First-principles data

1. D022 VAl3 in I4/mmm, Si substituting for Al (site 1 of 2), 1 in 27: revPBE D(E) averaged from about 0.4 eV below to about 0.4 eV above E_F 0.296 states/eV per atom
2. monoclinic ordered Zr0.5Ti0.5Se2 in P2/m, +2.4% biaxial strain in the (100) plane: PBE+D3(BJ) D(E) averaged from about 0.4 eV below to about 0.4 eV above E_F 0.243 states/eV per atom
3. orthorhombic HfPtSi2 in Pmc21, neutral missing silicon atom (v(Si)) (next to 4 Hf, 2 Pt and 4 Si), supercell of 32 atoms: DFT (r2SCAN) D(E) averaged from about 0.4 eV below to about 0.4 eV above E_F 0.443 states/eV per atom
4. tetragonal ordered Zn0.5Cd0.5SiBi2 in I-4: PBE+D3(BJ) D(E) averaged from about 0.4 eV below to about 0.4 eV above E_F 0.116 states/eV per atom
5. monoclinic tetratantalum hafnium pentacarbide in C2/m: r²SCAN+rVV10 D(E) averaged from about 0.4 eV below to about 0.4 eV above E_F 0.264 states/eV per atom
6. hexagonal Y3ScB8 in P6/mmm: DFT (r2SCAN) D(E) averaged from about 0.4 eV below to about 0.4 eV above E_F 0.292 states/eV per atom, mixing enthalpy with respect to P6/mmm YB2 and P6/mmm ScB2 20.55 meV atom⁻¹
7. RhCo in P-6m2: DFT (PBE) D(E) averaged from about 0.4 eV below to about 0.4 eV above E_F 1.200 states/eV per atom, spin polarization P close to the Fermi level -17.23 %, largest local magnetic moment (spin contribution) 1.970 μ_B
8. monoclinic ordered PdGe0.25Si0.75 in Pm: DFT (LDA) D(E) averaged from about 0.4 eV below to about 0.4 eV above E_F 0.278 states/eV per atom
9. 1T-PtSSe, neutral sulfur on the selenium site (S(Se)), supercell of 27 atoms: DFT (r2SCAN) (remark: doubtful) D(E) averaged from about 0.4 eV below to about 0.4 eV above E_F 0.151 states/eV per atom
10. MoP in P3m1, neutral Mo vacancy, 36-atom cell: DFT (r2SCAN) D(E) averaged from about 0.4 eV below to about 0.4 eV above E_F 0.390 states/eV per atom
11. monoclinic SrHfZnCd3Sb4 in Pm: LAK D(E) averaged from about 0.4 eV below to about 0.4 eV above E_F 0.309 states/eV per atom
12. tetragonal Hf8Al3Ge in P422: revPBE D(E) averaged from about 0.4 eV below to about 0.4 eV above E_F 0.807 states/eV per atom
13. tetragonal ZrW2 in I41/amd, -2.4% biaxial strain in the (001) plane: DFT (PBE) D(E) averaged from about 0.4 eV below to about 0.4 eV above E_F 0.488 states/eV per atom
14. rhombohedral AuMg in R-3m: DFT (PBEsol) D(E) averaged from about 0.4 eV below to about 0.4 eV above E_F 0.278 states/eV per atom, direction-averaged Drude plasma frequency 8.856 eV, free-carrier plasma energy in the ab plane 8.862 eV, free-carrier plasma energy in the c direction 8.845 eV, mean ρ_0 × λ over crystal directions 8.658 10⁻¹⁶ Ω m², product of resistivity and electron mean free path in the ab plane 8.629 10⁻¹⁶ Ω m²
15. rhombohedral Ru2CoNiAl4 in R-3m, manganese atom occupying a ruthenium lattice site (Mn(Ru)), sublattice concentration 1/8: DFT (PBEsol) D(E) averaged from about 0.4 eV below to about 0.4 eV above E_F 0.349 states/eV per atom
16. rock salt scandium(III) nitride: DFT (LDA) D(E) averaged from about 0.4 eV below to about 0.4 eV above E_F 0.045 states/eV per atom, G_H 176.6 GPa, Young's modulus (Voigt–Reuss–Hill average) 420.4 GPa, single-crystal elastic constant C11 465.0 GPa, single-crystal elastic constant C12 106.9 GPa, single-crystal elastic constant C44 174.9 GPa
17. tetragonal HfNi2Si2 in I4/mmm, gallium atom occupying a silicon lattice site (Ga(Si)), sublattice concentration 1/10: DFT (PBEsol) D(E) averaged from about 0.4 eV below to about 0.4 eV above E_F 0.558 states/eV per atom
18. C1b AuMnSn: DFT (r2SCAN) D(E) averaged from about 0.4 eV below to about 0.4 eV above E_F 0.280 states/eV per atom, spin polarization P close to the Fermi level 22.29 %, largest local magnetic moment (spin contribution) 4.141 μ_B; vs lab value: ordered moment 3.8 μB (for Mn)
19. trigonal Hf2TiNb3N6 in P3m1: PBE+SOC D(E) averaged from about 0.4 eV below to about 0.4 eV above E_F 0.323 states/eV per atom
20. Ti4Mo2AlSn in R-3m, neutral Ti-on-Sn antisite, 32-atom cell: DFT (PBE) D(E) averaged from about 0.4 eV below to about 0.4 eV above E_F 0.854 states/eV per atom
21. monoclinic ordered ScTa0.5Nb0.5Ru2Si2 in Pm: PW91 D(E) averaged from about 0.4 eV below to about 0.4 eV above E_F 0.554 states/eV per atom
22. monoclinic ordered HfS0.5SeTe0.5 in Pm, neutral missing selenium atom (v(Se)) (site 1 of 2), supercell of 24 atoms: PBE+D3(BJ) D(E) averaged from about 0.4 eV below to about 0.4 eV above E_F 0.317 states/eV per atom
23. TaNbN2 in Amm2, under +3% of biaxial strain in the (11-20) plane: DFT (PBEsol) D(E) averaged from about 0.4 eV below to about 0.4 eV above E_F 0.194 states/eV per atom
24. tetragonal ordered Zr0.5Ti0.5HfCN in P4/mmm, neutral missing carbon atom (v(C)), supercell of 32 atoms: DFT (PBEsol) D(E) averaged from about 0.4 eV below to about 0.4 eV above E_F 0.287 states/eV per atom
25. hexagonal rhenium in P63/mmc, neutral rhenium interstitial (Re(i)), supercell of 36 atoms: DFT (PBE) D(E) averaged from about 0.4 eV below to about 0.4 eV above E_F 0.741 states/eV per atom
26. elpasolite-type Cs2KAgF6, barium atom occupying a potassium lattice site (Ba(K)), sublattice concentration 1/4: DFT (r2SCAN) (remark: doubtful: the average over energy may be far from the value at the Fermi level itself, and can even change the other way) D(E) averaged from about 0.4 eV below to about 0.4 eV above E_F 0.518 states/eV per atom
27. rhombohedral ordered Hf0.25Ti0.75N in R-3m, bismuth atom occupying a hafnium lattice site (Bi(Hf)), sublattice concentration 1/4: DFT (PBEsol) D(E) averaged from about 0.4 eV below to about 0.4 eV above E_F 0.389 states/eV per atom
28. trigonal WNb3S7Se in P3m1: DFT (PBE) (remark: doubtful) D(E) averaged from about 0.4 eV below to about 0.4 eV above E_F 0.531 states/eV per atom
29. trigonal Hf3W3C5N in P31m: optB86b-vdW D(E) averaged from about 0.4 eV below to about 0.4 eV above E_F 0.489 states/eV per atom
30. rhombohedral ordered Sn0.5Ge0.5 in R-3m: BLYP D(E) averaged from about 0.4 eV below to about 0.4 eV above E_F 0.204 states/eV per atom
31. Hf4CN2 in Cmme, neutral N vacancy (site 2 of 2), 28-atom cell: DFT (PBEsol) D(E) averaged from about 0.4 eV below to about 0.4 eV above E_F 0.463 states/eV per atom
32. tetragonal Ru2Al3 in I4/mmm, mercury atom occupying an aluminum lattice site (Hg(Al)) (next to 6 Al and 8 Ru), sublattice concentration 1/15: DFT (r2SCAN) D(E) averaged from about 0.4 eV below to about 0.4 eV above E_F 0.280 states/eV per atom